formula & space group & case & functional & remark & top optical phonon [cm⁻¹] & measured \\
\hline
HgCd$_4$S$_2$Te$_3$ & R3m & - & Stillinger-Weber (force field) & without LO-TO splitting & 343 & - \\
NiWO4 & P2/c & +1% biaxial strain in the (001) plane & HSE & not the ground state; without LO-TO splitting & 907 & unstrained NiWO4 (monoclinic wolframite, P2/c): highest zone-centre phonon = 892 cm⁻¹ (single crystal, 300 K, polarized Raman scattering) \\
SrAg$_5$ & F-43m & - & GGA-PBEsol & without LO-TO splitting & 229 & - \\
Sr$_4$Zn & I4/m & - & GGA-PBEsol & without LO-TO splitting & 112 & - \\
Rh$_5$Ni & P4/mmm & - & BEEF-vdW & without LO-TO splitting & 243 & - \\
MnCo$_2$Pd & P4mm & - & r²SCAN & without LO-TO splitting & 264 & - \\
CsOsF$_6$ & R-3m & [1-100]–[11-20] shear strain: +1.2% & HSE & without LO-TO splitting & 693 & - \\
BeCdZn$_2$S$_4$ & R3m & under biaxial strain of +1.5% in the (0001) plane & GGA-PBEsol & without LO-TO splitting & 595 & - \\
MoRh$_5$ & P-62m & - & PET-OMAD-S (machine-learned potential) & without LO-TO splitting & 242 & - \\
TiCl4 & I-42m & - & DFT-LDA & without LO-TO splitting & 489 & - \\
Ag$_2$Te$_2$Se & C2/m & - & PET-MAD-S 1.6 (machine-learned potential) & without LO-TO splitting & 190 & - \\
InZn$_5$ & P4/mmm & - & GGA-PBEsol & without LO-TO splitting & 169 & - \\
RuPtO$_4$ & Cmmm & pressure: 4 GPa & optPBE-vdW & without LO-TO splitting & 714 & - \\
GeSnS3Te & P3m1 & -1.5% biaxial strain in the (0001) plane, other dimensions held & r²SCAN+D3(BJ) & without LO-TO splitting & 363 & - \\
white tin (Sn) & - & under biaxial strain of +2% in the (110) plane & GGA-PBEsol & without LO-TO splitting & 128 & unstrained Sn (beta-Sn, body-centred tetragonal, I41/amd): highest zone-centre phonon = 125.1 cm⁻¹ (300 K, Raman scattering) \\
In$_3$Ga$_2$P$_2$Sb$_3$ & R3m & +0.5% uniaxial deformation along [0001] & r²SCAN & without LO-TO splitting & 317 & - \\
YInCu2Te4 & P2/m & - & GGA-PBEsol & without LO-TO splitting & 181 & - \\
TaNiCu4 & F-43m & on the lattice of TaPtCu4 & r²SCAN & without LO-TO splitting & 385 & - \\
AuSnSb & F-43m & - & r²SCAN & without LO-TO splitting & 89 & - \\
PtAl & Pm-3m & at the lattice parameters of PtCu & BEEF-vdW & without LO-TO splitting & 245 & - \\
V$_2$SnPtS$_8$ & P3m1 & - & r²SCAN+rVV10 & without LO-TO splitting & 393 & - \\
KLiBe$_2$Bi$_2$ & P-3m1 & - & PET-MAD-S 1.6 (machine-learned potential) & without LO-TO splitting & 409 & - \\
ordered Ge$_{0.125}$Si$_{0.875}$ & P-4m2 & under biaxial strain of +4.5% in the (001) plane & r²SCAN & without LO-TO splitting & 474 & - \\
CsY$_2$TlTe$_4$ & P-6m2 & - & HSE & without LO-TO splitting & 193 & - \\
PdAl$_2$ & P-62m & - & GGA-PBEsol & without LO-TO splitting & 360 & - \\
CuAu2Zn & P4/mmm & - & HSE & without LO-TO splitting & 170 & - \\
ordered GaP$_{0.8}$Sb$_{0.2}$ & Imm2 & under biaxial strain of -0.5% in the (100) plane & GFN1-xTB (tight binding) & without LO-TO splitting & 343 & - \\
CdHgZnS$_3$ & Imm2 & - & GGA-PBEsol & without LO-TO splitting & 296 & - \\
Cs2PdH6 & Fm-3m & - & GGA-PBEsol & without LO-TO splitting & 1946 & - \\
InGa$_3$P$_2$Sb$_2$ & Pm & -3% uniaxial deformation along [100] & GGA-PBEsol & without LO-TO splitting & 346 & - \\
β-HfMo2O8 & C2/c & +3% uniaxial strain along [100], other dimensions held & GGA-PBEsol & without LO-TO splitting & 998 & - \\
CrO & P4$_2$/mmc & - & CHGNet 0.3.0 (machine-learned potential) & not the ground state; without LO-TO splitting & 369 & - \\